Simulation summary

Formula	Space group	System	Theory	Remark	ω_max(Γ) [1/cm]	observed
Na6SnWO8	P2	-	PET-MAD-S 1.6 (machine-learned potential)	without LO-TO splitting	767	-
TiSi	Cmmm	-	PBE	without LO-TO splitting	352	-
Sr2TiSnO6	Fm-3m	keeping the Sr2ZrSnO6 lattice	PBEsol	without LO-TO splitting	712	-
YTaO4	P21/c	-	SevenNet-0 (machine-learned potential)	without LO-TO splitting	827	YTaO4 (M fergusonite (monoclinic)): highest zone-centre phonon = 825 cm⁻¹ (Raman-active modes only, Raman spectroscopy)
WCoAl2	P4/mmm	-	PBEsol	without LO-TO splitting	377	-
HfZrN2	P4/mmm	-3% biaxial strain in the (001) plane	PBEsol	without LO-TO splitting	606	-
ZrSe2	-	2D sheet	LAK	without LO-TO splitting	257	-
Ba2MnFeO6	P4/mmm	-	PET-OMat-S (machine-learned potential)	without LO-TO splitting	441	-
alpha-quartz GeO2	-	+2% (0001) biaxial strain	PBEsol	without LO-TO splitting	906	unstrained GeO2 (P3121): highest zone-centre phonon = 960 cm⁻¹ (Raman)
beta-GaSe	P63/mmc	-	LDA	without LO-TO splitting	317	highest zone-centre phonon = 306.4 cm⁻¹ (hexagonal layered (beta), single crystal, Raman scattering)
Si3Ge7	R3m	-	PET-OMAD-S (machine-learned potential)	without LO-TO splitting	391	-
Si5C4Ge	I-4	+1% (001) biaxial strain	PET-OMAD-S+D3(BJ) (machine-learned potential)	without LO-TO splitting	768	-
InGaSe2	R3m	-	optB88-vdW	without LO-TO splitting	256	-
rocksalt PbTe	Fm-3m	-	AM05	without LO-TO splitting	36	highest zone-centre phonon = 25.81 cm⁻¹ (rocksalt, single crystal, 100 K, inelastic neutron scattering)
alpha-Ta2C	-	-0.5% (0001) biaxial strain	LDA	without LO-TO splitting	688	-
NaYF4	R-3m	+0.5% [0001] uniaxial strain	PET-MAD-S 1.6 (machine-learned potential)	without LO-TO splitting	454	-